Computed values

[HSE06@PBE] KBiO2 [R-3m]: calculated band gap Eg = 1.88 eV
[HSE06@PBE] α-Ga2O3 [R-3c], -2% uniaxial strain along [0001]: calculated band gap Eg = 4.46 eV; vs experiment: unstrained Ga2O3 (α, corundum, R-3c): band gap = 5.1 eV
[LDA] ordered Cd0.5Zn0.5O [P-4m2, no. 115]: atomic volume = 13.2 Å³ per atom
[AM05] B2 CoAl [Pm-3m], at 15 GPa: calculated band gap Eg = 0.00 eV; vs experiment: CoAl (Pm-3m) at ambient pressure: band gap = 0 eV (metallic, no gap)
[HSEsol] Sn3Si5 [Cmm2]: calculated band gap Eg = 0.25 eV
[PBE0@PBE] monoclinic SrC2, -3% uniaxial strain parallel to [001]: calculated band gap Eg = 4.25 eV
[r2SCAN] TiPtCuAl3 [Amm2, no. 38], at 3 GPa: calculated band gap Eg = 0.00 eV
[PBE] Ti3CN2 [P-3m1, no. 164], (0001) plane strained biaxially by +0.5%: lowest zone-centre optic mode frequency (negative when imaginary) = 164.0 cm-1
[PBE] ordered In0.5Ga0.5Sb [P3m1, no. 156], -3% uniaxial strain parallel to [1-100]: strain-induced change in total energy = 5.527 meV per atom, σ_uniaxial (tensile > 0) = -1.767 GPa
[SevenNet-0 (machine-learned potential)] Zn2SSe [P3m1], -3.6% biaxial strain in the (0001) plane: strain-induced change in total energy = 22.26 meV per atom, average in-plane stress (tensile positive) = -4.672 GPa
[PBE] WSiC2 [Pm]: N(E) within ~0.4 eV of EF = 0.338 states/eV per atom
[PBE] VNbMo2O10 [P4mm, no. 99], strained +2.4% in shear between [001] and [100]: total magnetic moment per atom = 0.01 Bohr magnetons per atom
[PBE] BaPbHf2O6 [P4/mmm, no. 123]: ΔEf = -2.98 eV per atom
[PBE+D3] In3GaN2As2 [P-4m2, no. 115], (100) plane strained biaxially by +2%: calculated band gap Eg = 0.00 eV
[MACE-MPA-0 (machine-learned potential)] Mn4GaAlB4 [Cmmm, no. 65]: bulk modulus B0 = 211 GPa
[GFN1-xTB (tight binding)] alpha-Sn [Fd-3m], -1.5% uniaxial strain along [111]: atomic volume = 34.2 Å³ per atom; vs experiment: unstrained Sn (Fd-3m): volume = 34.19 Å³/atom (diffraction)
[PET-OMat-S (machine-learned potential)] Mn2ZnS3 [C2/c] (remark: not the ground state): ΔEf = -0.51 eV per atom
[PBEsol] Sc5GaN6 [C2/m, no. 12]: Debye temperature derived from elastic moduli = 813.2 K
[PBEsol] TiNiCu2Al8 [P422], -1.2% biaxial strain in the (110) plane: N(E) within ~0.4 eV of EF = 0.448 states/eV per atom, strain-induced change in total energy = 1.787 meV per atom, average in-plane stress (tensile positive) = -1.733 GPa
[PBE0@PBE] HfSnO4 [Cmmm, no. 65], (100) plane strained biaxially by +0.8%: calculated band gap Eg = 4.56 eV
[r2SCAN] HfTaV4N6 [P3m1, no. 156]: N(E) within ~0.4 eV of EF = 0.699 states/eV per atom
[MACE-MPA-0 (machine-learned potential)] SbO2Br [P4/mmm, no. 123]: lowest zone-centre optic mode frequency (negative when imaginary) = -123.9 cm-1
[HSEsol] Fe3SO6 [R3, no. 146]: calculated band gap Eg = 0.00 eV
[PBEsol] orthorhombic SrRuO3, strained +3% in shear between [010] and [001]: calculated band gap Eg = 0.00 eV; vs experiment: unstrained SrRuO3 (Pnma): band gap = 0 eV (a metal, no gap)
[PBEsol] NbAs [P6_3/mmc, no. 194]: atomic volume = 17.5 Å³ per atom; vs experiment: NbAs (I41md): volume = 17.39 Å³/atom (diffraction)
[PBEsol] Ti2WAl5 [Pmm2, no. 25], (001) plane strained biaxially by +1%: cell parameter a = 3.872 Å, cell parameter along the b axis = 4.090 Å, lattice parameter c = 7.847 Å, calculated density = 5.539 g/cm³, average distance from each atom to its closest neighbor = 2.702 Å, min. Al–1NN distance = 2.669 Å
[MS2] cubic K3Bi [Fm-3m]: directionally averaged hole effective mass (harmonic mean) = 0.280 m_e
[PET-OMat-S (machine-learned potential)] 3C-GeC, (001) plane strained biaxially by +3%: atomic volume = 12.7 Å³ per atom
[GFN1-xTB (tight binding)] Ru7Co [Amm2, no. 38]: atomic volume = 13.6 Å³ per atom
[PBE] Mn2CoAuGe2 [P-6m2] (remark: not the ground state; doubtful: it includes the strain energy of another functional's geometry): ΔEf = 0.08 eV per atom
[PET-MAD-S 1.6 (machine-learned potential)] TaSiC2 [P3m1]: second-order elastic constant C44 = 86.63 GPa, νH = 0.272, speed of sound (longitudinal, polycrystalline) = 6.728 km s⁻¹, S-wave velocity of the polycrystalline material = 3.763 km s⁻¹, Debye temperature derived from elastic moduli = 541.1 K
[PBE] rutile-type ZrO2: calculated direct gap Eg,dir = 3.565 eV; vs experiment: ZrO2 (monoclinic, P21/c): smallest direct gap = 5.3 eV (electron energy loss spectroscopy)